Calculated properties

| compound | symmetry | functional | static birefringence Δn (IPA) | long-wavelength refractive index (IPA) | observed |
|---|---|---|---|---|---|
| SbPO₄ | No. 11 | r²SCAN+rVV10 with independent particles and HSE06's gap, at long wavelengths | 0.108 | 1.86 | - |
| foordite SnNb₂O₆ | - | r²SCAN+rVV10 with independent particles and HSE06's gap, at long wavelengths | 0.225 | 2.46 | - |
| SiP₂OF₂ | No. 2 | r²SCAN+rVV10 with independent particles and HSE06's gap, at long wavelengths | 0.490 | 2.33 | - |
| MgSnP2 | I-42d | r²SCAN with independent particles and r²SCAN's gap, at long wavelengths | 0.039 | 2.94 | - |
| Mo₃Se₂S₄ | No. 38 | r²SCAN+rVV10 with independent particles and HSE06's gap, at long wavelengths | 0.827 | 3.31 | - |
| MgTi₅As₂O₁₆ | No. 65 | r²SCAN with independent particles and HSE06's gap, at long wavelengths | 0.203 | 2.26 | - |
| AgNbMoO6 | P-1 | r²SCAN with independent particles and HSE06's gap, at long wavelengths | 0.300 | 2.27 | - |
| Ge₃N₄ | No. 159 | r²SCAN with independent particles and HSE06's gap, at long wavelengths | 0.007 | 2.09 | Ge3N4 (Fd-3m): refractive index 2.4 (Brillouin scattering combined with laser ultrasonics) |
| KGeSiH | No. 156 | r²SCAN with independent particles and r²SCAN's gap, at long wavelengths | 0.592 | 2.88 | - |
| SnMoO₃F₂ | No. 1 | r²SCAN with independent particles and HSE06's gap, at long wavelengths | 0.241 | 2.08 | - |
| Na₄ZnPCl₃ | No. 164 | r²SCAN+rVV10 with independent particles and HSE06's gap, at long wavelengths | 0.247 | 2.00 | - |
| Cs₂BaO₂ | No. 60 | r²SCAN+rVV10 with independent particles and HSE06's gap, at long wavelengths | 0.017 | 1.91 | - |
| β-Si₃N₄ | No. 176 | r²SCAN+rVV10 with independent particles and HSE06's gap, at long wavelengths | 0.013 | 1.96 | refractive index 2.05 (β, at 589 nm, least principal value) |
| SnBrF | P4/nmm | r²SCAN with independent particles and HSE06's gap, at long wavelengths | 0.292 | 2.29 | - |
| InGaSeS | No. 187 | r²SCAN+rVV10 with independent particles and HSE06's gap, at long wavelengths | 0.053 | 2.63 | - |
| SrCa2Mg6N6 | P-31m | r²SCAN with independent particles and HSE06's gap, at long wavelengths | 0.083 | 2.22 | - |